First-principles data

Ga$_5$Ge (space group Cmmm), (010) surface, film thickness 17.9 Å | SG4 | calculated bandgap 0.00 eV
MgTiZn2, (110) film, about 9 Å thick, with Al for the outermost Mg | HISS | average DOS within approximately ±0.2 eV of the Fermi level 0.381 states/eV per atom
ZrSn₂TeSSe₄ (space group Cm, No. 8) | DFT (PBEsol) (remark: doubtful: it includes the strain energy of another functional's geometry) | excess enthalpy over a mechanical mixture of Cm ZrSn$_2$S$_2$Se$_4$ and Cm ZrSn$_2$Te$_2$Se$_4$ 12.30 meV per atom
Fe3Ge (space group Fm-3m), Al substituting for Ge, 1 in 8 | PBEsol+DMFT | max. long-lived d moment (PM state) 2.387 μ_B | max. instantaneous d moment 2.635 μ_B
Sc$_2$InN, (10-10)-oriented film, approximately 14 Å thick, indexed in the ordered unit cell, with Tl on the outermost In sites | DFT (PBEsol) | work function 3.29 eV
ZrAu$_3$ (space group Pmmn) | EAM (force field) (remark: doubtful: it relaxed to a cell whose proportions differ from the given one's by over 8%) | volume per atom 19.2 Å³/atom
Pd9Au2Ag (space group P4/mmm), neutral Pd vacancy (site 4 of 4), 24-atom cell | DFT (PBEsol) | average DOS within approximately ±0.4 eV of the Fermi level 1.261 states/eV per atom
Sc2SiS (space group R-3m) | DFT (PBEsol) | Debye temperature derived from elastic moduli 420.5 K
ZrNb$_2$VN$_4$ (space group Pmm2) | DFT (PBEsol) | formation energy from the elements -1.36 eV atom⁻¹
TiTa$_4$Mn$_5$ (space group P4/mmm), (110) surface, film thickness 6.4 Å | DFT (r2SCAN) (remark: doubtful) | work function 4.68 eV
ordered Hf$_{0.5}$Ti$_{0.5}$Te$_2$ (space group P2/m), isolated sheet, 1L | PET-OMat-S (machine-learned potential) (remark: doubtful: it includes the strain energy of another functional's geometry) | formation energy from the elements -0.76 eV atom⁻¹
Hf$_2$CuSi$_4$ (space group Cmcm), (001) surface, film thickness 7.3 Å | HISS (remark: doubtful: it includes the strain energy of another functional's geometry) | specific surface energy 2.01 J m⁻²
Zr$_3$Zn$_3$N (space group Fd-3m), cadmium-for-zirconium substitution, sublattice concentration 1/12 | DFT (LDA) | average DOS within approximately ±0.4 eV of the Fermi level 0.590 states/eV per atom
Cd$_2$ZnSeTe$_2$ (space group Cm), (010) surface, film thickness 6.6 Å | HSE03 | ionization potential 5.80 eV
CuHgSI (space group Pna2$_1$), (010) surface, film thickness 4.2 Å | GAM | ionization potential 5.47 eV
NaGaGeO4 (space group I-4), S substituting for O, 1 in 20 | hybrid DFT (HSE06) | calculated widest gap in the density of states around E$_F$ 4.360 eV | calculated energy gap between occupied and unoccupied states 4.360 eV
germanium diselenide (space group I-42d), magnesium-for-germanium substitution, sublattice concentration 1/16 | DFT (r2SCAN) | lattice parameter a 5.868 Å | lattice parameter c 9.728 Å | average distance from the dopant site to its 4 nearest neighbors 2.567 Å | relative variation of the volume per atom -1.048 %
Ti$_2$ZnN MAX phase, chromium-for-zinc substitution, sublattice concentration 1/8 | DFT (PBEsol) | substitutional energy 1.52 eV
Ta8VMo3 (space group I4mm) | MACE-MPA-0 (machine-learned potential) | volume per atom 17.2 Å³/atom
HfTiO4 (space group P4/nbm) | TPSS | calculated bandgap 3.23 eV; vs expt.: HfTiO4 (orthorhombic, Pbcn): optical gap 3.42 eV (nanostructure, nanocrystalline sputtered film, allowed indirect transition, optical transmission)
Cs$_2$PoBr$_6$ (space group Fm-3m), neutral native cesium interstitial, 36-atom simulation cell | DFT (r2SCAN) | largest displacement of a host atom 0.795 Å
chromium gallium carbide MAX phase (space group P6$_3$/mmc), nickel-for-gallium substitution, sublattice concentration 1/8 | DFT (PBEsol) | average DOS within approximately ±0.4 eV of the Fermi level 0.899 states/eV per atom
OsO$_2$Cl$_2$, iodine-for-chlorine substitution in a sheet, sublattice concentration 1/8 | hybrid DFT (HSE06) (remark: doubtful: this k-mesh is coarse for a metal) | work function 7.27 eV
Ag2FeSnS4 (space group Pmn21) | DFT (PBEsol) (remark: not the ground state) | volume per atom 22.0 Å³/atom; vs expt.: Ag2FeSnS4 (I-42m): volume 22.57 Å³/atom (diffraction)